Within DFT (PBE), In2AlN3 (P3m1) (remark: doubtful: it includes the strain energy of another functional's geometry) is found to have a formation energy from the elements of -0.26 eV per atom.
Al3Ga3P2As4 (Pmn21) (2 + 2 superlattice) was studied in DFT (PBE), where its electron effective mass m* equals 0.09 m0.
Within DFT (LDA), VSnSe2S2 (Pm) (1 + 1 superlattice) is found to have a net magnetic moment μ of 0.06 Bohr magnetons per atom.
Within optB88-vdW, SiGeTeS3 (P1) (1 + 1 superlattice) is found to have an electron effective mass m* of 0.80 m0.
Within DFT (r2SCAN), a sheet of MoSTe (remark: doubtful) is found to have a CBM depth below vacuum of 3.29 eV.
Within PBEsol+D3(BJ), YbTlSSe (R3m) (remark: doubtful: it includes the strain energy of another functional's geometry) is found to have a formation energy from the elements of -1.13 eV per atom.
Zr2CS MAX phase was studied in DFT (LDA), where its mean atomic volume equals 14.7 Å^3/atom. When it is measured, the volume is 15.12 Å³/atom (diffraction).
SnSb (P6/mmm) (3 + 3 superlattice) was studied in DFT (PBEsol), where its mean atomic volume equals 27.4 Å^3/atom. As measured, SnSb (Fm-3m) has a volume of 28.79 Å³/atom (diffraction).
BaCaZrNbO6 (Amm2) (2 + 2 superlattice) was studied in DFT (r2SCAN), where its formation energy from the elements equals -3.32 eV per atom.
PtAu4 (R-3m) was studied in PET-OMat-S (machine-learned potential), where its formation energy from the elements equals 0.00 eV per atom.
Within SevenNet-l3i5 (machine-learned potential), PdPtTe2Se2 (P3m1) (2 + 2 superlattice) (remark: doubtful: it relaxed to a cell whose proportions differ from the given one's by over 8%) is found to have a mean atomic volume of 24.4 Å^3/atom.
HfZrCl8 (P-1) (2 + 2 superlattice) was studied in r2SCAN+D3(BJ), where its theoretical density equals 3.396 g/cm³, its average nearest-neighbor distance equals 2.380 Å, its lattice parameter a equals 6.300 Å, its b equals 7.335 Å, its cell parameter along the c axis equals 11.93 Å and its average distance between Zr and its 6 nearest neighbours equals 2.498 Å.
Within rigid-ion Morse (force field), BaSrZrTiO6 (Pm) (1 + 1 superlattice) (remark: doubtful) is found to have a compression modulus of 173 GPa.
Within MACE-MPA-0 (machine-learned potential), Al2CO (R3m) is found to have a mean atomic volume of 11.6 Å^3/atom.
Within rSCAN, Pt6SbAs (I4mm) (1 + 1 superlattice) is found to have a density of electronic states g(E) within roughly 0.4 eV on either side of the Fermi level of 0.412 states/eV per atom.
Within DFT (LDA), a free-standing 2D crystal of PbBi2Te4 (two layers, parallel, Te over Te) is found to have an ionization energy of 5.47 eV.
Y2TlInO2Se2 (Pmm2) (1 + 1 superlattice) was studied in DFT (PBE), where its theoretical density equals 4.895 g/cm³, its average nearest-neighbor distance equals 2.491 Å, its lattice parameter a equals 3.815 Å, its b equals 4.630 Å, its cell parameter along the c axis equals 13.19 Å and its average distance between Tl and its 4 nearest neighbours equals 2.995 Å.
Within DFT (PBEsol), AlFe2 (Fd-3m) is found to have a theoretical density of 6.456 g/cm³, an average nearest-neighbor distance of 2.461 Å, a lattice parameter a of 6.583 Å and an average distance between Al and its 16 nearest neighbours of 2.760 Å.
Within r2SCAN+D3(BJ), a free-standing 2D crystal of InGaSSe (two layers, turned 180°, Se over S) (remark: doubtful) is found to have a CBM depth below vacuum of 4.46 eV.
Mo2SSeTe2 (P3m1) was studied in DFT (PBE), where its calculated energy band gap equals 0.45 eV.
Within DFT (PBE), HfZrSiGeO8 (I-4) (1 + 1 superlattice) (remark: doubtful) is found to have a reciprocal of the direction-averaged inverse hole effective mass of 1.500 m0.
CsSnP (P63mc) was studied in DFT (PBEsol), where its mean atomic volume equals 32.5 Å^3/atom.
A sheet of GeSb2S4 was studied in hybrid DFT (HSE06), where its calculated lowest direct band-gap energy E_dir equals 0.663 eV.
Within PET-OMat-S (machine-learned potential), wurtzite GaSb is found to have a mean atomic volume of 30.0 Å^3/atom.
Within optB88-vdW, CdHgSe2 (P3m1) (2 + 2 superlattice) is found to have a mean atomic volume of 29.4 Å^3/atom.
Within DFT (LDA), a sheet of Ti2Te2P (two layers, turned 180°, Te over Te) is found to have a density of electronic states g(E) within roughly 0.2 eV on either side of the Fermi level of 0.475 states/eV per atom.
Within PET-OMat-S (machine-learned potential), MnCrRhCo (P4/nmm) (1 + 1 superlattice) is found to have a G_H of 72.69 GPa and a Hill-averaged Young's modulus of 193.3 GPa.
Ti2HfSiS8 (Pmma) (2 + 2 superlattice) was studied in DFT (PBEsol), where its mean atomic volume equals 19.2 Å^3/atom.
Within PBE+D3(BJ), a sheet of CdSc2Se4 is found to have a lattice parameter a of 4.150 Å, an average nearest-neighbor distance of 2.555 Å and a vertical height h between the lowest and highest atoms of 9.913 Å.
Hf2TaNbC2N2 (R3m) (1 + 1 superlattice) was studied in DFT (r2SCAN) (remark: doubtful: it includes the strain energy of another functional's geometry), where its formation energy from the elements equals -1.31 eV per atom.
Sn (P6/mmm) was studied in DFT (r2SCAN), where its calculated energy band gap equals 0.00 eV. Measurements on Sn (α) find a band gap of 0.0 eV (0 K, direct).
Within PBE+D3(BJ), a free-standing 2D crystal of Bi2Te3 is found to have a formation energy from the elements of -0.13 eV per atom.